Computed values

YSH in P6<sub>3</sub>/mmc, no. 194, (11-20) biaxial strain, ε = +1% by r2SCAN -> calculated band gap 2.48 eV
LiZn2ScO4 in I-42m, on the lattice of LiZn2AlO4 by optB88-vdW -> calculated band gap 3.05 eV
K<sub>3</sub>La<sub>3</sub>S<sub>3</sub>TeSe<sub>2</sub> in Cm, no. 8 by N12 -> calculated band gap 2.31 eV
Rb4AuI2Cl in P2/m by HSE06 -> calculated band gap 4.06 eV
ZnZr in P4/nmm by PBEsol -> calculated band gap 0.00 eV
TaNi in P4/mmm, no. 123, same cell size and shape as TaPt by r²SCAN+SOC -> calculated band gap 0.00 eV
InAl<sub>4</sub>P<sub>5</sub> in Imm2, no. 44, under +2.25% shear between [100] and [001] by GW (G0W0@r²SCAN) -> calculated band gap 2.19 eV
Al<sub>5</sub>As<sub>4</sub>Sb in I-4m2, no. 119, -0.5% [001] uniaxial strain by DD-RSH-CAM -> calculated band gap 1.83 eV
Ca<sub>2</sub>SSe in R-3m, no. 166, +0.75% [0001] uniaxial strain by HSE06 -> calculated band gap 3.10 eV
Ge in Ia-3, no. 206 by HSE06 -> calculated band gap 0.00 eV
ZnSnSb<sub>2</sub> in I-42d, no. 122 by PBEsol -> calculated band gap 0.00 eV [measured: band gap = 0.4 eV]
Li<sub>2</sub>BaCaSb<sub>2</sub> in P-3m1, no. 164 by AM05 -> calculated band gap 0.25 eV
NaRb<sub>2</sub>TlF<sub>6</sub> in R-3, no. 148 by HSE06 -> calculated band gap 5.68 eV
SrTiO<sub>3</sub> in R3c, no. 161 by DD-RSH-CAM -> calculated band gap 4.72 eV [measured: SrTiO3 (perovskite, Pm-3m): band gap = 3.3 eV]
In<sub>2</sub>GaPBi<sub>2</sub> in P3m1, no. 156 by HSE06 -> calculated band gap 0.00 eV
Ba<sub>2</sub>CdB<sub>2</sub>O<sub>6</sub> in C2/m, no. 12, +1% [010] uniaxial strain by evGW0@r²SCAN -> calculated band gap 5.61 eV
VMo<sub>2</sub>CrO<sub>6</sub> in R3, no. 146, at 2 gigapascals by r²SCAN+rVV10 -> calculated band gap 0.00 eV
ScGaTe<sub>3</sub> in Cmc2<sub>1</sub>, no. 36 by DD-PBE0 -> calculated band gap 0.76 eV
Ta2Mo2GeSi in P4mm by r2SCAN -> calculated band gap 0.00 eV
BaCaCu<sub>4</sub>In<sub>2</sub> in Pmm2, no. 25 by HSE12s -> calculated band gap 0.00 eV
Fr<sub>2</sub>Rb<sub>6</sub>Te<sub>3</sub>Se in Fmm2, no. 42 by MS0 -> calculated band gap 2.10 eV
rock salt BaO, at 1 gigapascals by MVS -> calculated band gap 2.45 eV [measured: BaO (NaCl structure, Fm-3m) at ambient pressure: band gap = 3.98 eV (2 K, direct, at X)]
Cd<sub>6</sub>Te<sub>3</sub>S<sub>2</sub>Se in Cm, no. 8 by r²SCAN50 -> calculated band gap 3.67 eV
SiSe in Cmc21 by N12-SX -> calculated band gap 1.05 eV
Ca<sub>3</sub>SiO in Imma, no. 74, (001) biaxial strain, ε = +1% by HSE06 -> calculated band gap 0.58 eV [measured: unstrained Ca3SiO (Imma): band gap = 0.87 eV (powder, diffuse reflectance)]
TiSiC<sub>2</sub> in P3m1, no. 156 by PBEsol -> calculated band gap 1.04 eV
Tl6WO12 in R-3 by DD-RSH-CAM -> calculated band gap 1.75 eV
SnSiGe<sub>2</sub> in P3m1, no. 156, at 1.5 gigapascals by HSE06 -> calculated band gap 0.00 eV
Na2MoBr6 in R-3, -1.5% uniaxial strain along [11-20] by r2SCAN -> calculated band gap 0.00 eV
HfGeAs in P4/nmm, no. 129 by r2SCAN -> calculated band gap 0.00 eV
cubic ZnS by WC -> calculated band gap 1.98 eV [measured: band gap = 3.54 eV (zincblende, 300 K, direct)]
W<sub>2</sub>AgCuAl<sub>8</sub> in P312, no. 149 by PBEsol -> calculated band gap 0.00 eV